Simulation summary

| formula | space group | system | functional | remark | bulk modulus B_0 [GPa] | experiment |
|---|---|---|---|---|---|---|
| As2CoLi6 | P-62m | - | PET-OMat-S (machine-learned potential) | - | 40 | - |
| Al2PAs | P-4m2 | - | GFN1-xTB (tight binding) | - | 69 | - |
| C3GePb3Sn | Pm | - | PET-MAD-S 1.6 (machine-learned potential) | - | 69 | - |
| NbTi3Si4 | Pmmm | - | PET-OMAD-S (machine-learned potential) | - | 139 | - |
| Cu2GaInO4 | P-3m1 | - | AM05 | - | 142 | - |
| NbS2Se2W | P3m1 | - | optB88-vdW | - | 53 | - |
| FeMnNi2 | Pmmm | - | MEAM (force field) | - | 173 | - |
| As3In4N | P-43m | - | PET-MAD-S 1.6 (machine-learned potential) | doubtful: differences from other cells or methods may come from unequal k-meshes, smearings or other settings | 69 | - |
| AlGaN2 | P3m1 | - | PET-MAD-S 1.6 (machine-learned potential) | - | 195 | - |
| Cr3Si (trichromium silicide) | Fm-3m | - | DFT (PBEsol) | - | 231 | - |
| WSe2 | P63/mmc | on the lattice of WS2 | rev-vdW-DF2 | - | 116 | unstrained WSe2 (P63/mmc): bulk modulus 72 GPa |
| InGaSb2 | P3m1 | - | DFT (PBE) | - | 40 | - |
| Ag5Co6Ru3 | P3m1 | - | SevenNet-0 (machine-learned potential) | - | 144 | - |
| Mg2CdZnS4 | Cm | - | PET-MAD-S 1.6 (machine-learned potential) | - | 62 | - |
| GaP (gallium phosphide) | R-3m | - | PET-OMat-S (machine-learned potential) | - | 67 | GaP (F-43m): bulk modulus 88.7 GPa |
| B2MgO6Ti | R-3 | - | MACE-MPA-0 (machine-learned potential) | - | 148 | - |